DFT results

Q: What does GGA-PBEsol give for RbO2F2 (C2/m) (remark: without LO-TO splitting)?
A: The ω_max(Γ) is 1602 cm-1.

Q: What does GGA-PBEsol give for Ga2Hf2O7 (C2/m)?
A: The volume per atom is 12.2 Å3/atom.

Task: estimate the r²SCAN result for W (Pm-3n).
Answer: frequency of the lowest Γ-point optical mode (negative values denote imaginary frequencies) 100.5 cm-1

Task: estimate the BLYP result for Sc2Co (I4/mcm).
Answer: volume per atom 19.1 Å3/atom
Experimentally, Sc2Co (I4/mcm) has a volume of 19.04 Å³/atom (diffraction).

Q: What does HSE12s+SOC give for Rh3Ag2Sb (P-3m1)?
A: The calculated E_gap is 0.00 eV.

Q: What does HSEsol give for Hf4O2AsTe (P-6m2)?
A: The volume per atom is 15.9 Å3/atom.

Task: estimate the r²SCAN result for ordered Na0.5Rb0.5Au (P4/mmm).
Answer: heat of formation -0.28 eV atom⁻¹

Q: What does PBEsol on HSE06 bands+SOC give for ordered Sc0.5In0.5N (P4/nmm) (remark: doubtful)?
A: The electron mobility (directional average, 300 K) is 228.9 cm²/(V s), the basal-plane electron mobility at 300 K is 343.3 cm²/(V s), the direction-averaged hole drift mobility at 300 K is 107.7 cm²/(V s) and the hole mobility perpendicular to the c axis at 300 K is 160.1 cm²/(V s).